Calculated properties

We ran rigid-ion Morse (force field) on ordered Ca0.5Sr0.5ZrO3 (space group P4/mmm, tetragonal) (at 10 GPa) and found that its volume is 13.5 Å3/atom.
We ran DFT-PBEsol on BaMnPSb (space group I4/mmm, tetragonal) and found that its volume is 24.9 Å3/atom.
We ran SevenNet-l3i5 (machine-learned potential) on CaPbTi2O6 (space group P4/mmm, tetragonal) and found that its volume is 12.1 Å3/atom.
We ran DFT-r2SCAN on indium metaphosphate (space group Cc, monoclinic) (-1.5% biaxial strain in the (001) plane) and found that its volume is 13.1 Å3/atom. Experiment gives unstrained InP3O9 (Cc) a volume of 13.12 Å³/atom (diffraction).
When SiGe3N4O2 (space group P1) (+1.6% uniaxial strain along [010]) is calculated with DFT-PBE, the volume is 13.8 Å3/atom.
When TiRuIrAl (space group P4mm, tetragonal) (at 3 GPa) is calculated with DFT (LDA), the volume is 13.3 Å3/atom.
When IrPt2NiSi4 (space group Pm, monoclinic) is calculated with DFT (LDA), the volume is 13.7 Å3/atom.
When bismuth fluoride (space group Pnma, orthorhombic) is calculated with PET-OMAD-S (machine-learned potential), the volume is 13.3 Å3/atom. In the lab, BiF3 (Fm-3m) shows a volume of 12.09 Å³/atom (295 K, diffraction).
We ran DFT-PBEsol on Mn3Fe4Co (space group C2/m) (-2% uniaxial strain along [100]) and found that its volume is 10.8 Å3/atom.
We ran DFT-PBE on zinc-blende GaP (space group F-43m) and found that its volume is 20.9 Å3/atom. Measurements on it find a volume of 20.24 Å³/atom (diffraction).
We ran DFT-PBE on ordered Si0.5Ge0.5 (space group R-3m, rhombohedral) and found that its volume is 22.0 Å3/atom.
We ran DFT-PBEsol on Sr4GeBr4 (space group P-43m) and found that its volume is 39.7 Å3/atom.
We ran MACE-MPA-0 (machine-learned potential) on Si2N2O (space group Cmc21) (+1.2% biaxial strain in the (010) plane) and found that its volume is 12.4 Å3/atom. As measured, unstrained Si2N2O (Cmc21) has a volume of 11.82 Å³/atom (diffraction).
We ran DFT-PBE on ordered Zn0.5Cd0.5Se (space group P3m1, trigonal) and found that its volume is 26.6 Å3/atom.
We ran PET-OMat-S (machine-learned potential) on Ba3Al2Sn2 (space group Immm, orthorhombic) and found that its volume is 36.4 Å3/atom. Measurements on it find a volume of 35.41 Å³/atom (diffraction).
We ran PET-OMAD-S (machine-learned potential) on Al3P2N (space group Cmc2_1, orthorhombic) and found that its volume is 16.3 Å3/atom.
We ran PET-OMat-S (machine-learned potential) on Ta2TiC3 (space group P-3m1) and found that its volume is 10.9 Å3/atom.
When ordered ZnSe0.5Te0.5 (space group R3m, rhombohedral) (+3% uniaxial strain along [0001]) is calculated with DFT (LDA), the volume is 24.9 Å3/atom.
We ran DFT-r2SCAN on Si3CSn2 (space group P3m1) and found that its volume is 20.9 Å3/atom.
When protactinium metal (space group I4/mmm, tetragonal) is calculated with r²SCAN+SOC, the volume is 24.7 Å3/atom. Experiment gives it a volume of 24.94 Å³/atom (diffraction).
We ran PW91 on Nb2Ta3Ru3 (space group R-3m, rhombohedral) (at 3 GPa) and found that its volume is 16.7 Å3/atom.
We ran PET-OMAD-S (machine-learned potential) on Mg2Sn2As3 (space group R3m, rhombohedral) (-1% biaxial strain in the (10-10) plane) and found that its volume is 22.6 Å3/atom.
We ran GFN1-xTB (tight binding) on platinum (at 6 GPa) and found that its volume is 16.8 Å3/atom. In the lab, Pt (Fm-3m) at ambient pressure shows a volume of 15.08 Å³/atom (diffraction).
When ordered Cd0.5Zn0.5Te (space group P3m1, trigonal) (+1% biaxial strain in the (0001) plane) is calculated with PET-MAD-S 1.6 (machine-learned potential), the volume is 32.2 Å3/atom.
When Zr2SiPb (space group Pmn2_1, orthorhombic) (-1% uniaxial strain along [010]) is calculated with DFT-PBEsol, the volume is 20.6 Å3/atom.
When tetragonal gamma-lithium metaaluminate (-0.5% biaxial strain in the (001) plane) is calculated with PET-OMAD-S (machine-learned potential), the volume is 10.4 Å3/atom. In experiments on unstrained LiAlO2 (P41212), the volume is 10.43 Å³/atom (345 K, diffraction).
We ran r²SCAN+D3(BJ) on PbSnP2 (space group R3m) (+3% biaxial strain in the (0001) plane) and found that its volume is 32.2 Å3/atom.
We ran DFT-PBE on ordered W0.5Mo0.5O3 (space group Pmma, orthorhombic) and found that its volume is 14.4 Å3/atom.
We ran DFT-PBE on PtNi6 (space group R-3m, rhombohedral) (spins alternating (11-20) planes) and found that its volume is 11.8 Å3/atom.
When Sn4Pb9Si3 (space group P3m1, trigonal) is calculated with DFT-PBEsol, the volume is 34.9 Å3/atom.
When ordered InSe0.125S0.5Te0.375 (space group Cmm2, orthorhombic) is calculated with PET-OMat-S (machine-learned potential), the volume is 29.7 Å3/atom.
When SnMoN2Br2 (space group P-6m2, hexagonal) is calculated with MACE-MPA-0 (machine-learned potential), the volume is 22.4 Å3/atom.